First-principles data

1. α-IrV: PBEsol+DMFT largest lasting moment of a d shell in the paramagnet 0.286 μB, largest instantaneous moment of a d shell 1.841 μB, mass enhancement of the quasiparticles 1.340
2. tetragonal BCuGaKO₄ in I-4, tetragonal: DFT-HSE06 energy of formation -1.68 eV per atom
3. rhombohedral MoS₄Zr in R3m, rhombohedral: rVV10 elastic constant C33 51.00 GPa, elastic constant C44 9.84 GPa, Poisson's ratio (Hill average) 0.294
4. triclinic Al₂CdSeTe₃ in P1, triclinic, under uniaxial strain of +3% in the [010] direction, other dimensions fixed: DFT-PBEsol (remark: without LO-TO splitting) top optical phonon 338 cm⁻¹
5. monoclinic AlAs₄BGa₄N₂ in Cm, monoclinic: PET-OMat-S (machine-learned potential) energy of formation -0.07 eV per atom
6. triclinic Ge₄O₃S₅ in P1, triclinic: DFT-PBEsol bulk modulus 20 GPa
7. tetragonal BaCa₃Sr₂ in P4/mmm, tetragonal: MS-PBEl density of states within about 0.2 eV of the Fermi level 1.425 states/eV per atom
8. Sn2SiS3Se3 in P3m1, on the lattice of Sn2GeS3Se3: HSE06+D3(BJ) calculated smallest direct gap 1.798 eV
9. rhombohedral GeSbTe₃ in R-3, rhombohedral: HSE06+D3(BJ) volume 30.2 Å³ per atom
10. hexagonal BGaTi in P-6m2, hexagonal: HISS volume 11.9 Å³ per atom
11. BaSrPdAg in Amm2: DFT-r2SCAN lattice constant a 4.787 Å, lattice constant b 4.420 Å, lattice constant c 11.83 Å, density 5.831 g/cm³, mean distance to the nearest neighbour 3.086 Å
12. Rh2AuGe in P4/mmm, on the lattice of Rh2CuGe: r2SCAN+rVV10 density of states within about 0.2 eV of the Fermi level 0.441 states/eV per atom, mean Fermi velocity 4.359 10⁵ m/s
13. hexagonal SSc in P-6m2, hexagonal: DFT-r2SCAN elastic Debye temperature 541.8 K
14. Cs2HfBr6 in R-3m: DFT-r2SCAN volume 36.7 Å³ per atom
15. monoclinic BaBiO₃ in C2/m, monoclinic, (001) plane strained biaxially by -2%: SevenNet-l3i5 (machine-learned potential) (remark: without LO-TO splitting) top optical phonon 481 cm⁻¹ [expt.: unstrained BaBiO3 (breathing-distorted perovskite, C2/m): highest zone-centre phonon = 565 cm⁻¹ (Raman scattering)]
16. monoclinic AuBaCuF₆ in C2, monoclinic: DFT-r2SCAN (remark: doubtful) mean electron mass 3.19 electron masses